InGaNAs (P3m1) | RPBE+D3 | density of states within about 0.2 eV of the Fermi level: 0.097 states/eV per atom
ScAlO3 (R3c) | GGA-PBE | lattice constant a: 5.111 Å | lattice constant c: 13.32 Å | density: 3.963 g/cm³ | mean distance to the nearest neighbour: 1.928 Å; vs measured: ScAlO3 (perovskite, Pnma): density 4.28 g/cm³
Ni₃Pd₃InSn (Pmm2) | LAK | net moment: 0.29 μB/atom
ordered GeS₀.₅Se₁.₅, sheet, constrained to the Sn₂SSe₃ lattice | GGA-PBE | mean distance to the nearest neighbour: 2.567 Å | height between the outermost atoms: 2.987 Å | mean distance from the Ge site to its 6 nearest neighbours: 2.624 Å
MnZn4 (Im-3m), +2% uniaxial strain along [001] | PET-OMat-S (machine-learned potential) (remark: not the ground state) | energy relative to the unstrained cell: 0.608 meV/atom | uniaxial stress, positive in tension: 0.501 GPa
SnGe2SiO8 (Immm) | rigid-ion Morse (force field) | bulk modulus: 259 GPa
Ag₃Au₃Sb₂ (R3m) | GGA-PBEsol | density of states within about 0.2 eV of the Fermi level: 0.410 states/eV per atom
BaSc₂NbO₆ (R32) | GGA-PBEsol | density: 5.304 g/cm³ | mean distance to the nearest neighbour: 2.016 Å | lattice constant a: 5.678 Å | lattice constant c: 14.00 Å | mean distance from the Ba site to its 3 nearest neighbours: 2.498 Å
PbGa2O4 (Cc), -0.75% biaxial strain in the (001) plane | GGA-PBE | calculated band gap: 3.45 eV
CoNiSi₄ (C2/m), -4.5% equibiaxial strain in (010) | PET-OMAD-S (machine-learned potential) | volume: 12.0 Å³/atom
CdZnGeO4 (Imma) | GGA-PBEsol | density: 6.414 g/cm³ | mean distance to the nearest neighbour: 1.967 Å | lattice constant a: 6.018 Å | lattice constant b: 6.079 Å | lattice constant c: 8.900 Å | mean distance from the Ge site to its 6 nearest neighbours: 1.964 Å
CuSbC₂O₆ (R3̄), pressurized to 1.5 GPa | PET-MAD-S 1.6 (machine-learned potential) | volume: 11.0 Å³/atom
Cd₆SeSTe₄ (P3) | DFT-LDA | mean electron mass: 0.05 m_e
MnCoNi₂ (F4̄3m) | PET-OMat-S (machine-learned potential) | volume: 11.4 Å³/atom
14H-SiC (P3m1) | AM05 (remark: doubtful: it includes the strain energy of another functional's geometry) | energy of formation: -0.26 eV/atom; vs measured: SiC (cubic, beta, F-43m): formation enthalpy -65.3 kJ/mol (298.15 K)
ordered WS₁.₅Te₀.₅ (Pmc2₁) | PBE+D3(BJ) | static permittivity: 13.4
Hf₃Ta₂Nb₂N₇ (R3m) | GGA-PBE | energy of formation: -1.29 eV/atom
2H-WSe₂, +1% (0001) biaxial strain, out-of-plane dimension fixed | PBE+D3(BJ) (remark: without LO-TO splitting) | top optical phonon: 302 cm-1; vs measured: unstrained WSe2 (P63/mmc): highest zone-centre phonon 310 cm⁻¹ (resonant Raman scattering)
KLuS₂ (R3̄m) | WC | calculated band gap: 2.12 eV; vs measured: optical gap 4.03 eV (at room temperature, by photoluminescence excitation, on Eu-doped single-crystalline platelets)
CaBi2Pb (P4/mmm), +1% uniaxial strain along [100] | r²SCAN | volume: 30.8 Å³/atom
Ga₂O₃ (R3̄) | PBE0@PBE | calculated smallest direct gap: 4.936 eV; vs measured: Ga2O3 (β, C2/m): smallest direct gap 4.9 eV (ARPES)
CoNi3 (R-3m), -1.5% uniaxial strain along [0001], other dimensions held | GGA-PBEsol | density of states within about 0.2 eV of the Fermi level: 1.206 states/eV per atom | mean Fermi velocity: 2.987 10⁵ m/s | spin polarisation near the Fermi level: -73.69 % | largest spin moment on one atom: 1.720 μB | energy relative to the unstrained cell: 3.847 meV/atom | uniaxial stress, positive in tension: -7.122 GPa; vs measured: unstrained CoNi3 (Fm-3m): ordered moment 1.9 μB (for Co, neutron diffraction)
NbSTe (P6̄m2) | rev-vdW-DF2 | density: 6.217 g/cm³ | mean distance to the nearest neighbour: 2.652 Å | lattice constant a: 3.438 Å | lattice constant c: 13.18 Å | mean distance from the Nb site to its 6 nearest neighbours: 2.652 Å
CaCd₂Sb₂ (P3̄m1) | GGA-PBE | lowest optical phonon at the zone centre (negative if imaginary): 45.91 cm⁻¹